Calculations on Hf2Mn3Re (space group R-3m) with optB86b-vdW yield an average volume per atom of 14.7 Å3/atom. With HSE06, we obtain for AgAu3In4O8 (space group R-3m) an average volume per atom of 14.8 Å3/atom. With r2SCAN, we obtain for AsB6P5 (space group Cm) an average volume per atom of 12.0 Å3/atom. With r2SCAN, we obtain for SrBi2O6 (space group P-31m) (+2% uniaxial strain along [11-20]) an average volume per atom of 16.2 Å3/atom. As measured, unstrained SrBi2O6 (P-31m) has a volume of 15.77 Å³/atom (diffraction). With vdW-DF-C09, we obtain for Na2SiMoN4 (space group I-4) (+4.5% biaxial strain in the (001) plane) an average volume per atom of 14.0 Å3/atom. Calculations on Bi2HgSn (space group P4/mmm) with r2SCAN yield an average volume per atom of 30.8 Å3/atom. Calculations on Sc2CoIn8 (space group P4/mmm) with r²SCAN+rVV10 yield an average volume per atom of 21.2 Å3/atom. Calculations on MgO12Sr3Zr4 (space group P-42m) with HSE06 yield an average volume per atom of 13.4 Å3/atom. Calculations on ScZrCoZn (space group P4mm) with r2SCAN yield an average volume per atom of 17.4 Å3/atom. With MACE-MPA-0 (machine-learned potential), we obtain for CsLaO6RbRu (space group F-43m) an average volume per atom of 16.4 Å3/atom. Calculations on Ruddlesden–Popper O7Sr3Ti2 (space group I4/mmm) (ε_biax = -3% in the (110) plane) with r2SCAN yield an average volume per atom of 12.4 Å3/atom. In experiments on unstrained O7Sr3Ti2 (I4/mmm), the volume is 12.92 Å³/atom (diffraction). With rev-vdW-DF2, we obtain for MoSe8V2W (space group Cm) (ε_biax = -0.8% in the (100) plane) an average volume per atom of 19.8 Å3/atom. Calculations on Ac2BrIO8Sc4 (space group I4/mmm) with MACE-MPA-0+D3(BJ) (machine-learned potential) yield an average volume per atom of 17.1 Å3/atom. Calculations on Li3TaSSe3 (space group R3m) with r2SCAN yield an average volume per atom of 30.3 Å3/atom. With vdW-DF-cx, we obtain for AgBiTe2 (space group P4/mmm) an average volume per atom of 29.2 Å3/atom. As measured, AgBiTe2 (P-3m1) has a volume of 29.89 Å³/atom (diffraction). With r²SCAN+D3(BJ), we obtain for rutile-type tungsten dioxide an average volume per atom of 11.0 Å3/atom. When WO2 (P21/c) is measured, the volume is 11.09 Å³/atom (diffraction). With PBEsol, we obtain for CoIrLu2 (space group P4/mmm) an average volume per atom of 17.5 Å3/atom. With PET-MAD-S 1.6 (machine-learned potential), we obtain for Al2Hf5N3 (space group R-3m) (+1% axial strain in the [11-20] direction) an average volume per atom of 14.9 Å3/atom. With PET-OMat-S+D3(BJ) (machine-learned potential), we obtain for Br2GaI (space group C2/m) (under 6 GPa pressure) an average volume per atom of 27.9 Å3/atom. Calculations on C6H8Cl4Hg2N2 (space group P-1) with PET-MAD-S 1.6+D3(BJ) (machine-learned potential) yield an average volume per atom of 13.8 Å3/atom. When C6H8Cl4Hg2N2 (P-1) is measured, the volume is 13.95 Å³/atom (100 K, diffraction). Calculations on Cu2P4SiSn (space group I-4) with HSE06 yield an average volume per atom of 19.5 Å3/atom. With MACE-MPA-0 (machine-learned potential), we obtain for Pt3V2 (space group Immm) (ε_biax = +1.5% in the (100) plane) an average volume per atom of 14.9 Å3/atom. Calculations on lutetium oxide (space group Cmcm) with PET-MAD-S 1.6+D3(BJ) (machine-learned potential) yield an average volume per atom of 12.4 Å3/atom. As measured, Lu2O3 (I213) has a volume of 13.94 Å³/atom (diffraction). Calculations on Ag7Cu3 (space group C2/m) (at 8 GPa) with EAM (force field) yield an average volume per atom of 14.6 Å3/atom. Calculations on BiNS2F6 (space group Cmmm) with r²SCAN+D3(BJ) yield an average volume per atom of 16.8 Å3/atom. With Stillinger-Weber (force field), we obtain for CdSe4TeZn4 (space group R3m) an average volume per atom of 24.8 Å3/atom. Calculations on Co3Ir (space group Pm-3m) with LDA (remark: doubtful) yield an average volume per atom of 10.9 Å3/atom. Calculations on AgFe2SbTe4 (space group Fmm2) with SevenNet-l3i5 (machine-learned potential) (remark: not the ground state; doubtful: it relaxed to a cell whose proportions differ from the given one's by over 8%) yield an average volume per atom of 28.0 Å3/atom. With r2SCAN, we obtain for CaO5Pb2 (space group C2/c) an average volume per atom of 15.5 Å3/atom. With r2SCAN, we obtain for CrO8TeY2 (space group Cmmm) an average volume per atom of 12.7 Å3/atom. With r2SCAN, we obtain for Ni2In3Bi (space group Fmm2) an average volume per atom of 19.2 Å3/atom. With r2SCAN, we obtain for SrCa6 (space group R-3) an average volume per atom of 45.0 Å3/atom.